DFT results

According to GLLB-SC, NaGaSi2O6 (space group C2/c) has a calculated band gap Eg of 7.14 eV.
According to GW (G0W0 from PBE), Al3P2As (space group I-4m2, #119) has a calculated band gap Eg of 2.17 eV.
At the PBE level, SnGe4SiN8 (space group C2/m, #12) ((010) plane strained biaxially by +2.4%, remaining dimensions unchanged) shows an average nearest-neighbor distance of 1.977 Å, a shortest Sn–neighbor distance in the first coordination shell of 2.136 Å and a longest Sn bond length in the first coordination shell of 2.149 Å.
According to PET-OMat-S (machine-learned potential), Ba2TiSnO6 (space group P4/mmm, #123) (under biaxial strain of -2% in the (110) plane) has an E_strain of 11.45 meV per atom and a half-trace of the in-plane stress tensor (compression negative) of -6.835 GPa.
At the vdW-DF-C09 level, MgGeN2 (space group R-3m, #166) (under biaxial strain of -1% in the (0001) plane) shows a calculated band gap Eg of 2.14 eV. Measurements on MgGeN2 (Pna21) find a band gap of 4.28 eV (film, optical transmittance).
According to PBE, MgCoSn2H6 (space group Amm2, #38) has a length of lattice vector a of 5.337 Å, a length of lattice vector b of 3.215 Å, a unit-cell edge length c of 13.65 Å, a ρ of 4.633 g/cm3 and an average nearest-neighbor distance of 1.673 Å.
According to PBE+D3(BJ), Ca2BrI3 (space group P3m1, #156) has a lowest zone-center optical phonon frequency (negative if imaginary) of 20.09 cm⁻¹, a direction-averaged optical dielectric constant of 3.728, a n_avg (long-wavelength limit, mean over directions) of 1.931 and a birefringence Δn (ne − no) of -0.081.
At the r2SCAN level, In2GeSiO7 (space group Cm) (+2% biaxial strain in the (010) plane, other dimensions held) (remark: doubtful) shows a hole effective mass (harmonic mean over directions) of 1.839 m_0.